Calculated properties

With GGA-PBEsol, we obtain for La6WO12 (space group R-3) a B0 of 133 GPa. With r²SCAN, we obtain for Pt2Ag3 (space group R-3m) a B0 of 165 GPa. Calculations on MgZn2O3 (space group Cmc21) with r²SCAN yield a B0 of 141 GPa. Calculations on CdAl10O16 (space group R3m) with r²SCAN yield a B0 of 208 GPa. With r²SCAN, we obtain for Pd7InSi2 (space group I4/mmm) a B0 of 169 GPa. With r²SCAN, we obtain for PbCeN (space group P4/nmm) a B0 of 61 GPa. Calculations on Ag2MgSnS4 (space group P-42m) with r²SCAN yield a B0 of 57 GPa. With r²SCAN, we obtain for Ga8SiO14 (space group Pmc21) a B0 of 95 GPa. Calculations on Li4TiO4 (space group Cmcm) with r²SCAN yield a B0 of 87 GPa. With r²SCAN, we obtain for Mn3Co (space group Immm) a B0 of 113 GPa. Calculations on chalcopyrite CuGaS2 (space group I-42d) with r²SCAN yield a B0 of 86 GPa. When CuGaS2 (I-42d) is measured, the bulk modulus is 94 GPa (chalcopyrite). Calculations on MgPtIn (space group F-43m) with r2SCAN+rVV10 yield a B0 of 96 GPa. Calculations on K4CdP2 (space group R-3m) with r²SCAN yield a B0 of 18 GPa. With r2SCAN+rVV10, we obtain for Cd7ZnTe8 (space group F-43m) a B0 of 44 GPa. Calculations on Sr2AlGe3 (space group Pnma) with r²SCAN yield a B0 of 48 GPa. Calculations on Ag3ZnAl2 (space group Pmmn) with r2SCAN+rVV10 yield a B0 of 110 GPa. Calculations on Y2InAl2 (space group P4/mbm) with r2SCAN+rVV10 yield a B0 of 72 GPa. With r²SCAN, we obtain for Y6In2O (space group P-3m1) a B0 of 64 GPa. With r2SCAN+rVV10, we obtain for Sc3SbSe2 (space group C2/c) a B0 of 82 GPa. Calculations on Hg2SnSiAs4 (space group I-4) with r2SCAN+rVV10 yield a B0 of 64 GPa. Calculations on ScHfN2 (space group C2/m) with r²SCAN yield a B0 of 248 GPa. Calculations on WCd7Zn8Sn16Sb32 (space group P-4) with r2SCAN+rVV10 yield a B0 of 48 GPa. With r²SCAN, we obtain for ThIrH3 (space group P21/m) a B0 of 124 GPa. Calculations on two-layer pseudowollastonite (calcium metasilicate) with r²SCAN yield a B0 of 89 GPa. Measurements on it find a bulk modulus of 81 GPa (single crystal, single-crystal XRD in diamond anvil cell to 10 GPa).